{"compound": "UAl2", "space_group": "Fd-3m", "method": "DFT (PBEsol)", "volume [Å3/atom]": 18.4}
{"compound": "NiPd4In", "space_group": "Cmmm", "method": "HISS", "remark": "doubtful: it relaxed to a cell whose proportions differ from the given one's by over 8%", "volume [Å3/atom]": 15.2}
{"compound": "C4N5S3", "space_group": "P-1", "system": "pressurized to 4 GPa", "method": "r2SCAN+D3(BJ)", "volume [Å3/atom]": 11.7, "experiment": "C4N5S3 (P-1) at ambient pressure: volume 14.26 Å³/atom (293 K, diffraction)"}
{"compound": "CoAgSn2", "space_group": "P-3m1", "method": "vdW-DF", "volume [Å3/atom]": 21.7}
{"compound": "C14H12N2O4", "space_group": "P-1", "system": "at 3 GPa", "method": "rVV10", "volume [Å3/atom]": 7.9, "experiment": "C14H12N2O4 (P-1) at ambient pressure: volume 9.71 Å³/atom (173 K, diffraction)"}
{"compound": "NaSr4Ta3O12", "space_group": "Im-3m", "method": "MACE-MPA-0 (machine-learned potential)", "volume [Å3/atom]": 13.9}
{"compound": "A15 Ti3Sb", "system": "-1.6% isotropic strain within the (001) plane", "method": "DFT (PBEsol)", "volume [Å3/atom]": 16.7, "experiment": "unstrained Ti3Sb (Pm-3n): volume 17.76 Å³/atom (diffraction)"}
{"compound": "Hf3Ge2", "space_group": "P4/mbm", "system": "pressurized to 7.5 GPa", "method": "PET-OMAD-S (machine-learned potential)", "volume [Å3/atom]": 17.4}
{"compound": "CaVF5", "space_group": "Immm", "method": "DFT (PBEsol)", "remark": "not the ground state; doubtful: it relaxed to a cell whose proportions differ from the given one's by over 8%", "volume [Å3/atom]": 14.7}
{"compound": "L12 AuCu3", "space_group": "Pm-3m", "method": "DFT (PBEsol)", "volume [Å3/atom]": 13.0, "experiment": "volume 13.08 Å³/atom (diffraction)"}
{"compound": "Pd4Zn5", "space_group": "I4/mmm", "method": "PET-OMat-S (machine-learned potential)", "volume [Å3/atom]": 14.8}
{"compound": "La4Co2ZnCd2", "space_group": "Pm", "method": "DFT (PBEsol)", "volume [Å3/atom]": 23.6}
{"compound": "ZrMn2Cu3", "space_group": "P4/mmm", "method": "MACE-MPA-0 (machine-learned potential)", "volume [Å3/atom]": 14.8}
{"compound": "W4Ru3Co", "space_group": "I4/mmm", "method": "DFT (PBEsol)", "volume [Å3/atom]": 14.1}
{"compound": "AuGe4", "space_group": "Ccce", "method": "DFT-LDA", "volume [Å3/atom]": 18.2}
{"compound": "CrCoPt6", "space_group": "P4mm", "system": "+1% isotropic strain within the (001) plane", "method": "PET-OMat-S (machine-learned potential)", "volume [Å3/atom]": 14.8}